DFT results

* Ga2Al3As3Sb2 (R3m), +3% biaxial strain in the (11-20) plane: GGA-PBEsol strain along the (11-20) plane normal -1.713 %
* hexagonal AlNiMn (P63/mmc), -1% uniaxial strain along [1-100]: PET-OMat-S (machine-learned potential) strain energy per atom 0.835 meV atom⁻¹, uniaxial stress (tension positive) -2.164 GPa
* cubic V (vanadium) (Im-3m): GGA-PBE cell volume per atom 13.5 Å³ per atom; vs measured: volume 13.86 Å³/atom (diffraction)
* tetragonal Bi2SnCa (P4/mmm): PET-OMAD-S (machine-learned potential) cell volume per atom 28.5 Å³ per atom
* InAlSb2 (P-4m2): mBJ computed lowest direct bandgap 1.192 eV
* In2SbAs (P-4m2): GGA-PBEsol cell volume per atom 32.2 Å³ per atom
* monoclinic NiFe5 (C2/m), +2.4% uniaxial strain along [010]: GGA-PBEsol computed electronic band gap 0.00 eV
* rhombohedral NaLiClBr (R3m), -1.5% biaxial strain in the (0001) plane: GGA-PBE computed lowest direct bandgap 4.459 eV
* trigonal ZrSi7C8 (P3m1): GFN1-xTB (tight binding) elastic modulus C44 -155.1 GPa
* B1 hafnium nitride: PET-OMAD-S (machine-learned potential) cell volume per atom 11.4 Å³ per atom; vs measured: volume 11.53 Å³/atom (diffraction)
* rhombohedral Zn3Cd2S4Se (R3m): SCAN hole effective mass m_h* harmonically averaged over directions 0.426 m0
* Zn (Fmmm): PET-MAD-S 1.6 (machine-learned potential) (remark: doubtful: it relaxed to a cell whose proportions differ from the given one's by over 8%) cell volume per atom 15.2 Å³ per atom; vs measured: Zn (P63/mmc): volume 15.21 Å³/atom (diffraction)
* tetragonal AuMn2Si (P4/mmm): r2SCAN meta-GGA (remark: doubtful: it includes the strain energy of another functional's geometry) enthalpy of formation -0.11 eV atom⁻¹
* orthorhombic W5GeSi9 (Imm2): GGA-PBE (remark: doubtful: it includes the strain energy of another functional's geometry) enthalpy of formation -0.28 eV atom⁻¹
* tetragonal Al2PAs (P-4m2): GGA-PBEsol length of lattice vector a 3.944 Å, c-axis lattice parameter 5.580 Å, density 3.058 g/cm^3, average nearest-neighbor distance 2.402 Å
* orthorhombic W2Se3Te (Imm2): PET-OMat-S+D3(BJ) (machine-learned potential) Hill shear modulus 34.21 GPa, Hill-averaged Young's modulus 84.38 GPa, VRH Poisson's ratio 0.233
* rhombohedral GeSi7 (R3m), -1.5% uniaxial strain along [0001]: PET-OMat-S (machine-learned potential) strain energy per atom 2.498 meV atom⁻¹, uniaxial stress (tension positive) -2.574 GPa
* rhombohedral LuTlO2 (R-3m): PBE0@PBE computed electronic band gap 2.86 eV
* AgAlTe2 (R-3m): GGA-PBE enthalpy of formation -0.21 eV atom⁻¹
* hexagonal HfCl3 (hafnium trichloride) (P63/mcm), at 1 GPa: r2SCAN+D3(BJ) cell volume per atom 24.2 Å³ per atom
* orthorhombic Sr6SiGeO2 (Imm2): BLYP+D3(BJ) enthalpy of formation -1.78 eV atom⁻¹
* tetragonal NiPd2RuGe2 (P-4m2), -0.5% biaxial strain in the (001) plane: GGA-PBE computed electronic band gap 0.00 eV
* rhombohedral CuScF4 (R-3m): GGA-PBE cell volume per atom 12.3 Å³ per atom
* Mo3Fe3C (Fd-3m): GGA-PBE length of lattice vector a 11.03 Å; vs measured: a = 11.099 Å (synchrotron powder X-ray diffraction)
* trigonal GaInN2 (P3m1), +1.5% shear strain between [11-20] and [1-100]: GGA-PBE average nearest-neighbor distance 2.027 Å, smallest first-neighbour distance of nitrogen 1.947 Å, distance from nitrogen to the furthest atom in its first coordination sphere 2.200 Å
* CuTlO2 (P4/mmm), at 12 GPa: revTPSS mean density of states in a window of roughly ±0.2 eV centred on E_F 0.311 states/eV per atom, mean Fermi speed 5.637 10⁵ m/s
* BCT-zinc oxide, +2% uniaxial strain along [001]: RPBE (remark: without LO-TO splitting) highest phonon wavenumber at q = 0 (without LO–TO splitting) 540 cm⁻¹; vs measured: ZnO (P63mc): highest zone-centre phonon 552 cm⁻¹ (the silent B1 mode, at 10 K, by inelastic neutron scattering, on a single crystal)
* MgB2TiO6 (R-3): GGA-PBEsol computed electronic band gap 2.96 eV
* RuCoSi4 (P4/mmm), at 12 GPa: GGA-PBEsol cell volume per atom 12.9 Å³ per atom
* WTi2ZrN4 (P2/m): PET-OMat-S (machine-learned potential) frequency of the lowest Γ-point optical mode (negative values denote imaginary frequencies) -118.4 cm⁻¹
* tetragonal In4CuPd (I422): PET-OMat-S (machine-learned potential) elastic modulus C44 9.10 GPa, VRH Poisson's ratio 0.407, v_L (polycrystal) 3.141 km/s, isotropic aggregate V_S 1.244 km/s, Debye temperature (elastic) 153.2 K
* rorisite (CaFCl) (P4/nmm), +2.4% biaxial strain in the (100) plane: PET-MAD-S 1.6 (machine-learned potential) strain energy per atom 5.311 meV atom⁻¹, average in-plane stress (σ_xx + σ_yy)/2 (tensile > 0) 2.017 GPa